Task: estimate the HISS result for PbTi4SiN2 (space group P2/m, monoclinic).
Answer: V/N 13.5 A^3/atom

Q: What does r2SCAN give for GaIn5P3Sb3 (space group P3m1, trigonal) (+1.2% uniaxial strain along [0001])?
A: The V/N is 29.5 A^3/atom.

Q: What does PBEsol give for Cu2ZnBr2I2 (space group P1)?
A: The V/N is 27.1 A^3/atom.

Task: estimate the GFN1-xTB (tight binding) result for W2NbS5Te (space group Cm, monoclinic) (-1% biaxial strain in the (010) plane).
Answer: V/N 17.0 A^3/atom

Task: estimate the r2SCAN result for Al4CO4 (space group Cmc21, orthorhombic) (+1.5% uniaxial strain along [001]).
Answer: V/N 12.4 A^3/atom
In the lab, unstrained Al4CO4 (Cmc21) shows a volume of 12.46 Å³/atom (diffraction).

Task: estimate the PET-OMat-S (machine-learned potential) result for Cu2MnHfS4 (copper manganese hafnium sulfide) (space group I-42m, tetragonal) (+1% biaxial strain in the (010) plane).
Answer: V/N 20.5 A^3/atom

Q: What does rVV10 give for In4PbGe3Te4 (space group Pm) (+1.5% biaxial strain in the (001) plane)?
A: The V/N is 35.2 A^3/atom.

Q: What does rMS-RPBEl give for CuPt-ordered In2AsSb (space group R3m) (at 6 GPa)?
A: The V/N is 29.2 A^3/atom.

Task: estimate the PET-OMat-S (machine-learned potential) result for Mn3Fe2Co (space group Pm).
Answer: V/N 11.1 A^3/atom

Q: What does r2SCAN give for IrSnTe4 (iridium tin telluride) (space group C2/m, monoclinic)?
A: The V/N is 28.6 A^3/atom.

Q: What does PBEsol give for Cu3PO4 (space group P-43m, cubic)?
A: The V/N is 11.0 A^3/atom.

Q: What does r2SCAN give for Fe5Pt3 (space group I-4m2)?
A: The V/N is 13.5 A^3/atom.

Task: estimate the PBEsol result for the Ti-Pt-In compound Ti6PtIn (space group Pm-3, cubic) (at 6 GPa).
Answer: V/N 15.7 A^3/atom

Task: estimate the SevenNet-0 (machine-learned potential) result for Ba2Cu3O5 (barium copper oxide) (space group Immm, orthorhombic).
Answer: V/N 14.2 A^3/atom

Q: What does HSE06 give for AlB2NSb2 (space group P3m1, trigonal)?
A: The V/N is 15.7 A^3/atom.

Task: estimate the PET-OMAD-S (machine-learned potential) result for Zn2InSb2 (space group I4/mmm).
Answer: V/N 23.7 A^3/atom